Simulation summary

crystal, symmetry, theory, remark, result, measured
AgLaTe₂, P3m1, HSE06, -, calculated direct band gap 2.39 eV, -
AgAlMg₂Se₄, I4̄2m, HSE06, -, calculated direct band gap 2.97 eV, -
O₆PbTi₂, C2/m, HSE06, -, calculated direct band gap 2.70 eV; calculated energy gap including spin-orbit interaction 2.38 eV; crystallographic density D_x 6.18 g/cc; energy above the lowest-energy combination of other phases 33 meV per atom, -
double perovskite Ba2MgWO6, Fm-3m, HSE06, -, calculated direct band gap 4.39 eV, -
MnSe₄Zn₃, P4̄3m, HSE06, -, calculated direct band gap 2.46 eV; calculated energy gap including spin-orbit interaction 2.40 eV, -
Er4O4S3, Amm2, HSE06, 4f levels left out, calculated direct band gap 3.01 eV, -
CdI2-type GeI2, P-3m1, HSE06+D3, -, calculated direct band gap 2.49 eV; crystallographic density D_x 5.35 g/cc; energy above the lowest-energy combination of other phases -66 meV per atom, band gap = 2.59 eV (optical measurement)
Cd₂O₄Zr, C2/m, HSE06, -, calculated direct band gap 3.46 eV; calculated energy gap including spin-orbit interaction 3.40 eV, -
LaWN3, R3c, HSE06, -, calculated direct band gap 2.31 eV; crystallographic density D_x 9.44 g/cc; energy above the lowest-energy combination of other phases -56 meV per atom, smallest direct gap = 2.2 eV (powder)
Pb3V2O8, R-3m, HSE06, -, calculated direct band gap 4.42 eV; crystallographic density D_x 7.44 g/cc; energy above the lowest-energy combination of other phases 34 meV per atom, -
chalcopyrite copper gallium selenide, -, HSE06, -, calculated direct band gap 1.35 eV; calculated energy gap including spin-orbit interaction 1.29 eV, "band gap = 1.66 eV (chalcopyrite), band gap = 1.6 eV"
rocksalt lead(II) selenide, -, HSE06, -, calculated direct band gap 0.72 eV, "smallest direct gap = 0.29 eV (rocksalt, 300 K)"